Computed values

With GGA-PBEsol, we obtain for trigonal RbLi2ScAs2 (#164) (remark: without LO-TO splitting) a highest optical phonon frequency at Γ of 461 cm^-1.
Calculations on cubic Ca6Mg2O (#225) with DFT-LDA yield a lowest ω_opt(Γ) (< 0 if imaginary) of 40.27 cm^-1.
With HSE, we obtain for L12 CrPd3 (#221) (+6.75% shear strain between [110] and [001]) (remark: not the ground state) a net spin moment of 0.9 μB/atom.
With r²SCAN, we obtain for orthorhombic molybdenum diphosphide (MoP2) (#36) (-0.5% uniaxial strain along [100]) (remark: without LO-TO splitting) a highest optical phonon frequency at Γ of 535 cm^-1.
Calculations on trigonal Ga6P2AsSb3 (#156) with DFT-LDA (remark: doubtful: it includes the strain energy of another functional's geometry) yield an E_f of -0.2 eV/atom.
Calculations on Rb2AlH5 (P4/mmm) with DFT-LDA yield an effective mass of electrons of 0.46 mₑ.
With HISS, we obtain for tetragonal Fe4Pd5 (#139) (remark: doubtful: it relaxed to a cell whose proportions differ from the given one's by over 8%) a net spin moment of 1.6 μB/atom.
Calculations on Nb3VO10 (Pm) with rVV10 (remark: doubtful) yield an orientationally averaged effective hole mass (harmonic average) of 2.350 mₑ.
With GGA-PBEsol, we obtain for AlB2-type scandium diboride an E_f of -0.9 eV/atom. Experiment gives ScB2 (P6/mmm) a formation enthalpy of -307 kJ/mol, or -1.06 eV/atom (298 K, solute-solvent drop calorimetry).
With GGA-PBEsol, we obtain for BiSF (P63mc) (remark: without LO-TO splitting) a highest optical phonon frequency at Γ of 275 cm^-1.
With GGA-PBEsol, we obtain for tetragonal BiCuSeO (#129) (at 3 GPa) (remark: doubtful) a mean κ_lat (T = 300 K) of 2.462 W m⁻¹ K⁻¹, a phonon thermal conductivity κph in the plane normal to c at room temperature of 3.000 W m⁻¹ K⁻¹, a lattice thermal conductivity κL along c at room temperature of 1.386 W m⁻¹ K⁻¹ and a mean phonon thermal conductivity κph at room temperature, excluding phonon-isotope scattering of 2.465 W m⁻¹ K⁻¹. When BiCuSeO (P4/nmm) is measured, the thermal conductivity is 0.9 W/(m K) (298 K, undoped, total). When BiCuSeO (P4/nmm) at ambient pressure is measured, the thermal conductivity is 0.89 W/(m K) (polycrystal, 90% dense, 300 K, laser flash).
Calculations on rhombohedral Cs2SnHgBr6 (#148) with optB88-vdW (remark: doubtful: the gap is so narrow that the bands may be inverted) yield an effective mass of electrons of 0.20 mₑ.